Computed values

Calculations on Sc3Ga [Pm-3m] with hybrid DFT (HSE06) yield a lowest zone-centre optic mode frequency (negative when imaginary) of 136.9 cm⁻¹.
With SCAN, we obtain for CV2 [P-3m1] (+1% uniaxial strain along [0001]) an average volume per atom of 10.8 Å³ per atom. As measured, unstrained CV2 (Pbcn) has a volume of 10.99 Å³/atom (diffraction).
With hybrid DFT (HSE06), we obtain for NiAs-type NbS (+2% uniaxial strain along [1-100], other dimensions held) a lowest zone-centre optic mode frequency (negative when imaginary) of 144.5 cm⁻¹.
Calculations on CuRh4Ti5 [P4/mmm] with r²SCAN+rVV10 (remark: doubtful) yield a density of states within about 0.2 eV of the Fermi energy of 1.056 states/eV per atom.
Calculations on KAgZrF6 [P312] (at 5 GPa) with DFT (r2SCAN) yield a lowest zone-centre optic mode frequency (negative when imaginary) of -79.42 cm⁻¹, a mean clamped-ion dielectric constant of 2.272, a static refractive index n(0) averaged over directions of 1.507 and a birefringence (n_e − n_o) of -0.071.
With DFT (PBEsol), we obtain for AuFe2Zn [P4/mmm] an elastic stiffness constant C12 of 164.0 GPa, an elastic stiffness constant C13 of 139.2 GPa, an elastic stiffness constant C33 of 241.1 GPa, an elastic stiffness constant C44 of 95.40 GPa, a maximum atom-resolved spin moment of 2.583 μ_B and a ν_VRH of 0.325.
Calculations on Ag4SnSb [P4/mmm] with DFT (r2SCAN) yield a lowest zone-centre optic mode frequency (negative when imaginary) of 41.39 cm⁻¹.
With SevenNet-0 (machine-learned potential), we obtain for Sc4NO3 [Pm-3m] a longitudinal wave speed c_L in a polycrystal of 7.902 km s⁻¹, an isotropic aggregate V_S of 3.929 km s⁻¹ and an elastic-constant Debye temperature T_D of 585.0 K.
Calculations on dhcp Pd [P63/mmc] (-1.6% uniaxial strain along [11-20]) with MACE-MPA-0 (machine-learned potential) yield a lowest zone-centre optic mode frequency (negative when imaginary) of 52.59 cm⁻¹.
With PET-OMat-S (machine-learned potential), we obtain for RbAg2AuS2 [C2/m] an average volume per atom of 30.9 Å³ per atom.
With PET-OMat-S (machine-learned potential), we obtain for MgYInCu [F-43m] a lowest zone-centre optic mode frequency (negative when imaginary) of 73.69 cm⁻¹.
Calculations on TaCr2Mn [F-43m] with BEEF-vdW yield an average volume per atom of 13.0 Å³ per atom.
With DFT (LDA), we obtain for ZnSnBr6 [R-3] an elastic stiffness constant C13 of 26.25 GPa, an elastic stiffness constant C33 of 70.74 GPa, an elastic stiffness constant C44 of 20.55 GPa, a ν_VRH of 0.284, a longitudinal wave speed c_L in a polycrystal of 3.348 km s⁻¹ and an isotropic aggregate V_S of 1.840 km s⁻¹.
With hybrid DFT (HSE06), we obtain for ScAgCd2 [Fm-3m] an average volume per atom of 20.0 Å³ per atom.
With DFT (r2SCAN), we obtain for ScYAl2N4 [P2/m] an average volume per atom of 10.6 Å³ per atom.
With DFT (r2SCAN), we obtain for MgHg2S3 [Cmc21] a calculated band gap of 1.15 eV.